When Al1 Ga1 N1 P1 [R3m] (4 GPa) is calculated with PET-MAD-S 1.6 (machine-learned potential), the volume is 15.0 Å³ per atom.

When ScYAl2O6 [R32] is calculated with PBE, the volume is 10.0 Å³ per atom.

When Ba4 O6 V1 [R-3c] is calculated with PBE+U, the volume is 17.6 Å³ per atom.

When C1 N3 Ti4 [Cmmm] is calculated with GFN1-xTB (tight binding), the volume is 9.4 Å³ per atom.

When LuGaO3 [P63/mmc] (+1% biaxial strain in the (0001) plane) is calculated with PBE, the volume is 12.6 Å³ per atom.

We ran PBEsol on Ge1 Hf1 O8 Si2 [P1] and found that its volume is 10.0 Å³ per atom.

When In4GaP5 [R3m] is calculated with PBEsol, the volume is 24.3 Å³ per atom.

When zinc-blende gallium monophosphide (4 GPa) is calculated with PBEsol, the volume is 19.2 Å³ per atom. Measurements on GaP (F-43m) at ambient pressure find a volume of 20.24 Å³/atom (diffraction).

We ran PBE on Co1 Ge1 Pt1 Si1 [Pm] and found that its volume is 14.3 Å³ per atom.

We ran PBE on molybdenum [Fm-3m] and found that its volume is 16.0 Å³ per atom. In experiments on Mo (Im-3m), the volume is 15.58 Å³/atom (diffraction).

We ran r2SCAN on cubic perovskite yttrium monoaluminate (5 GPa) and found that its volume is 9.8 Å³ per atom. When YAlO3 (P63/mmc) at ambient pressure is measured, the volume is 12.34 Å³/atom (diffraction).

We ran PBEsol on TiW2NbC4 [Pmm2] and found that its volume is 10.6 Å³ per atom.

We ran PBE on Ba2 Nb1 O6 Sn1 [P4/mmm] (5 GPa) and found that its volume is 14.2 Å³ per atom.

We ran PBE on Y2TaNbO8 [Immm] (at 10 GPa) and found that its volume is 12.8 Å³ per atom.

We ran SevenNet-l3i5 (machine-learned potential) on In2 N5 Sc2 Y1 [I4mm] and found that its volume is 12.9 Å³ per atom.

We ran LAK on Ga1 N5 Sc2 Y2 [I4/mmm] (uniaxial strain ∥ [100]: -0.5%) and found that its volume is 12.8 Å³ per atom.

When wurtzite HgTe [P63mc] (-0.75% biaxial strain in the (11-20) plane) is calculated with PBEsol, the volume is 35.4 Å³ per atom. When unstrained HgTe (F-43m) is measured, the volume is 33.50 Å³/atom (diffraction).

When AuScSbCl [R3m] (at 1.5 GPa) is calculated with PET-OMat-S (machine-learned potential), the volume is 25.8 Å³ per atom.

We ran PET-OMat-S (machine-learned potential) on Nb3 O8 W1 [C2/m] ((001)-plane biaxial strain: -0.75%) and found that its volume is 12.3 Å³ per atom.

We ran r2SCAN on Au1 In1 O1 [Cmme] (9 GPa) and found that its volume is 17.4 Å³ per atom.

We ran PET-MAD-S 1.6 (machine-learned potential) on ordered W0.25Mo0.75N [P-3m1] and found that its volume is 10.0 Å³ per atom.

When Ge1 Hf1 Si1 V1 [Pmm2] is calculated with PBEsol, the volume is 15.7 Å³ per atom.

When As2 Ga5 N1 P2 [R3m] is calculated with PET-MAD-S 1.6 (machine-learned potential), the volume is 19.3 Å³ per atom.

We ran PBE+D3(BJ) on S1 Te1 W1 [P-6m2] and found that its volume is 20.4 Å³ per atom.